First-principles data

| compound | symmetry | system | functional | remark | volume [Å³ per atom] | measured |
|---|---|---|---|---|---|---|
| hexagonal CdOSeSr | P6_3mc, #186 | - | PBEsol+D3 | - | 22.3 | - |
| chalcopyrite cadmium tin diarsenide | - | - | DFT (LDA) | - | 27.2 | - |
| orthorhombic BaSc2Zn2 | Cmmm, #65 | - | hybrid DFT (HSE06) | - | 27.6 | - |
| monoclinic AgSe | C2/m, #12 | - | rVV10 | - | 22.8 | - |
| MgAgAs-type AuScSn | - | at 2 GPa | AM05 | - | 21.6 | AuScSn (F-43m) at ambient pressure: volume 22.04 Å³/atom (diffraction) |
| tetragonal Si3Sn | P-4m2, #115 | at 1 GPa | SG4 | - | 22.7 | - |
| B19 MoIr | Pmma | +1% biaxial strain in the (001) plane | DFT (r2SCAN) | - | 14.9 | unstrained MoIr (Pmma): volume 14.64 Å³/atom (diffraction) |
| tetragonal CoFeTa4 | I422, #97 | - | SevenNet-0 (machine-learned potential) | - | 15.6 | - |
| rhombohedral ClF2Rb | R-3m, #166 | - | SevenNet-l3i5 (machine-learned potential) | doubtful: it relaxed to a cell whose proportions differ from the given one's by over 8% | 24.1 | - |
| Ni3CuN | Pm-3m | - | hybrid DFT (HSE06) | - | 10.2 | - |
| orthorhombic IrMn3Rh2Sn3Ti3 | Imm2, #44 | - | r2SCAN+rVV10 | - | 14.6 | - |
| tetragonal Pb2SSe2Sn | I4mm, #107 | - | MACE-MPA-0 (machine-learned potential) | - | 28.4 | - |
| Ni3In2Se2 | R-3m | at 16 GPa | GAM | - | 15.1 | - |
| tetragonal AgGaMn2Te4 | I-42m, #121 | - | DFT (r2SCAN) | - | 31.0 | - |
| orthorhombic FeNi4 | Immm, #71 | -1.5% biaxial strain in the (100) plane | DFT (r2SCAN) | - | 10.6 | - |
| tetragonal CdMgSSe | I4_1md, #109 | - | DFT (PBEsol) | - | 20.0 | - |
| tetragonal Be2SSe | P-4m2, #115 | - | PET-OMat-S+D3(BJ) (machine-learned potential) | - | 15.3 | - |
| monoclinic O4TeZn | P2/c, #13 | +2.4% biaxial strain in the (010) plane | r2SCAN+D3(BJ)-ATM+SOC | - | 11.4 | - |
| cubic C4TaV3 | Pm-3m, #221 | - | hybrid DFT (HSE06) | - | 9.4 | - |
| rhombohedral BaGa | R-3m, #166 | +3% uniaxial strain along [11-20] | PET-OMat-S (machine-learned potential) | - | 41.3 | - |
| trigonal HgSTe3Zn3 | P3m1, #156 | +1.6% biaxial strain in the (10-10) plane | GAM | - | 31.1 | - |
| monoclinic plumbic oxide | C2/m, #12 | at 12 GPa | hybrid DFT (HSE06) | - | 11.5 | PbO2 (P42/mnm) at ambient pressure: volume 13.88 Å³/atom (diffraction) |
| monoclinic PbPtS2Se | C2/m, #12 | - | rVV10 | - | 26.2 | - |
| Cu2ZnSnS4 | P-42c | - | DFT (r2SCAN) | - | 19.8 | Cu2ZnSnS4 (I-4): volume 20.02 Å³/atom (293 K, diffraction) |